Calculated properties

Sb2InSn in P4/mmm, -3% biaxial strain in the (001) plane by DFT-r2SCAN -> volume 27.0 Å³ per atom
Ca2RuAg3O6 in C2/m by DFT-HSE06 -> largest spin moment on one atom 2.204 μB
ordered Rh<sub>3</sub>Al<sub>2.5</sub>Ga<sub>1.5</sub> in Pm by DFT-PBEsol -> energy of formation -0.81 eV per atom
ordered Y<sub>2</sub>Hf<sub>0.5</sub>Zr<sub>1.5</sub>O<sub>7</sub> in R-3m, (0001) plane strained biaxially by -3% by DFT-PBEsol -> energy relative to the unstrained cell 25.10 meV/atom, mean in-plane stress, positive in tension -10.67 GPa
Mo2WVSe5Te3 in Pm, at 4.5 GPa by r2SCAN+D3(BJ) -> volume 20.5 Å³ per atom
In<sub>2</sub>BiSe in Imma by DFT-r2SCAN -> density of states within about 0.4 eV of the Fermi level 0.401 states/eV per atom, shear modulus (Hill average) 19.10 GPa, Young's modulus (Hill average) 51.00 GPa, highest zone-centre vibration of the computed cell 135.9 cm⁻¹, Poisson's ratio (Hill average) 0.335, longitudinal speed of sound in a polycrystal 3.164 km/s
bcc Ag, external pressure of 7.5 GPa by DFT-HSE06 -> calculated band gap 0.00 eV [experiment: Ag (phase not stated) at ambient pressure: band gap 0 eV (a metal, no gap)]
Pd6FeAl2 in Fmmm by PBEsol+SOC -> net moment 0.42 μB per atom
IrSnTe<sub>4</sub> in P2/m by MACE-MPA-0 (machine-learned potential) (remark: doubtful: it includes the strain energy of another functional's geometry) -> energy of formation -0.25 eV per atom
Mg<sub>3</sub>MoN<sub>4</sub> in C2/m by HSEsol -> calculated smallest direct gap 3.362 eV
CdZnSSe in R3m by DFT-HSE06 -> calculated band gap 1.81 eV [experiment: Cd0.5Zn0.5S0.5Se0.5 (wurtzite, P63mc): band gap 2.45 eV (film, 300 K, optical transmission)]
Bi<sub>2</sub>SSe<sub>2</sub> in C2/m, external pressure of 0.5 GPa by r2SCAN+rVV10 -> hole mass (harmonic mean over directions) 0.695 m_e
wurtz-stannite Cu<sub>2</sub>HgSiSe<sub>4</sub> by DFT-r2SCAN -> median energy of the optical transitions 3.894 eV
Co<sub>2</sub>Pt in Cmcm by r2SCAN+rVV10 -> net moment 1.39 μB per atom
Cs3SO4H in P-43m by DFT-PBEsol -> static permittivity 7.5
InGa<sub>6</sub>P<sub>7</sub> in R3m by MACE-MPA-0 (machine-learned potential) -> shear modulus (Hill average) 39.57 GPa, Young's modulus (Hill average) 101.4 GPa, elastic constant C11 133.9 GPa, elastic constant C12 50.47 GPa, elastic constant C13 45.20 GPa, elastic constant C33 145.3 GPa
TaMnNi<sub>5</sub>Rh in Pmmm, +1.6% [010] uniaxial strain, lateral dimensions fixed by DFT-PBEsol -> reflectance at 589 nm 64.58 %, refractive index at 589 nm 4.273, extinction coefficient at 589 nm 4.522, refractive index at 193 nm 1.060, extinction coefficient at 193 nm 2.136
V<sub>6</sub>Ga<sub>2</sub>C in I4/mmm, (100) plane strained biaxially by -0.75% by DFT-r2SCAN (remark: doubtful: the cells may differ in a second way, such as a distortion that only some of them made, so their differences needn't come from the stated change) -> strain normal to the (100) plane 1.763 %
Na<sub>2</sub>ScTiO<sub>4</sub> in P2/m by DFT-r2SCAN -> shortest distance from Ti to its first shell of neighbours 2.082 Å, longest distance from Ti to its first shell of neighbours 2.089 Å
N in R-3c, external pressure of 2 GPa by r2SCAN+D3(BJ) (remark: doubtful: the pseudopotential, basis or grid may have caused an error) -> volume 15.5 Å³ per atom
La<sub>4</sub>ZnAg<sub>5</sub> in Amm2 by r2SCAN+SOC -> calculated band gap 0.00 eV
Ti<sub>3</sub>Pt<sub>2</sub>NiSi<sub>3</sub> in P3m1, +2% uniaxial strain parallel to [11-20] by AK13 -> hole mass (harmonic mean over directions) 0.966 m_e
Sr<sub>2</sub>CoO<sub>3</sub>H in Immm by r2SCAN+rVV10 -> net moment 0.22 μB per atom
CoRhPt<sub>4</sub> in Cmmm by DFT-PBEsol (remark: doubtful) -> magnetocrystalline anisotropy (positive for an easy axis) -0.102 meV/atom, magnetocrystalline anisotropy per volume (positive for an easy axis) -1.152 MJ/m³